crystal, symmetry, case, functional, remark, result, experimental value
Ga2Ru, "Fddd, orthorhombic", -1% isotropic strain within the (100) plane, DFT-r2SCAN, -, distance from ruthenium to the furthest atom in its first coordination sphere 2.749 Å; out-of-plane strain normal to (100) 0.680 %, -
Ni2SiO4, Fd-3m, -1.5% biaxial strain in the (111) plane, PET-OMat-S (machine-learned potential), -, lowest zone-center optical phonon frequency (negative if imaginary) 157.0 cm^-1, -
keutschite (Cu2AgAsS4), -, -, PBEsol+U, -, directional harmonic mean hole mass ⟨1/m_h*⟩⁻¹ 0.255 m₀, -
Ni2FeGe, "Fm-3m, cubic", -, rMGGAC, -, magnetic moment per atom 1.0 μB/atom, -
SrVAsO6, P312, -, DFT-HSE06, -, electron effective mass m* 1.07 m₀, -
CrRb2F5, "P4/mmm, tetragonal", +1.5% isotropic strain within the (001) plane, DFT (LDA), -, magnetic moment per atom 0.0 μB/atom, -
In2Ag2Sb, "P-3m1, trigonal", -, DFT-PBEsol, -, DOS within ~0.2 eV of E_F 0.462 states/eV per atom; single-crystal elastic constant C11 61.91 GPa; single-crystal elastic constant C12 64.72 GPa; single-crystal elastic constant C13 61.01 GPa; single-crystal elastic constant C33 60.82 GPa; single-crystal elastic constant C44 11.46 GPa, -
AlIn2ScN4, "Cmmm, orthorhombic", -, revTPSS, doubtful, directional harmonic mean hole mass ⟨1/m_h*⟩⁻¹ 0.445 m₀, -
MoN, P63/mmc, at 4.5 GPa, DFT-r2SCAN, -, volume per atom 10 A^3/atom, MoN (P63mc) at ambient pressure: volume = 10.01 Å³/atom (diffraction)
Mn2LaGe2N, "Cmmm, orthorhombic", -2% isotropic strain within the (001) plane, HSE03, -, calculated band gap 0.0 eV, -
Mn2Co3Al, Cmmm, -, r2SCAN+rVV10, -, formation energy from the elements -0.3 eV atom⁻¹, -
SnPb4S4Se, "R-3m, rhombohedral", -, DFT-HSE06, -, calculated lowest direct bandgap 0.579 eV, -
La4O2Te3S, "Cm, monoclinic", -, DFT-PBEsol, -, formation energy from the elements -2.3 eV atom⁻¹, -
Cd3Hg3Se2Te4, Cm, -, CAM-B3LYP, -, calculated lowest direct bandgap 2.976 eV, -
Mg4Se3Te, R3m, -, DFT-PBEsol, -, electron effective mass m* 0.18 m₀, -
Pb4Se3Te, Cmmm, -, LAK, -, formation energy from the elements -0.6 eV atom⁻¹, -
AlZn2CuS4, "I-42m, tetragonal", -, PET-MAD-S 1.6 (machine-learned potential), -, bulk elastic modulus 77 GPa, -
Be2Si2N3Sb, "C2, monoclinic", -, DFT-r2SCAN, -, directional harmonic mean hole mass ⟨1/m_h*⟩⁻¹ 0.667 m₀, -
AlIn3Sb4, "P3m1, trigonal", -, HISS+SOC, -, calculated lowest direct bandgap 0.858 eV, -
In2Au2Sb, "P-3m1, trigonal", -, DFT-PBEsol, -, volume per atom 24 A^3/atom, -
AgMnInTe3, P1, +1.5% biaxial strain in the (100) plane, DFT-PBEsol, -, volume per atom 32 A^3/atom, -
Rh5Mg, "P-62m, hexagonal", +1% isotropic strain within the (0001) plane, DFT-r2SCAN, -, out-of-plane strain normal to (0001) -0.699 %, -
AlBiO3, "Cm, monoclinic", -, DFT-HSE06, -, "D_calc 7.886 g cm⁻³; mean nearest-neighbor separation 1.901 Å; a 5.155 Å; b-axis lattice constant 5.133 Å; lattice parameter c 4.523 Å; ∠(a, c) of the conventional cell 92.33 degrees", "AlBiO3 (perovskite, R3c): density = 8.201 g/cm³ (from unit-cell volume)"
Mo2ReNbSe8, "Pmm2, orthorhombic", +1.5% isotropic strain within the (010) plane, DFT-HSE06, -, calculated band gap 0.0 eV, -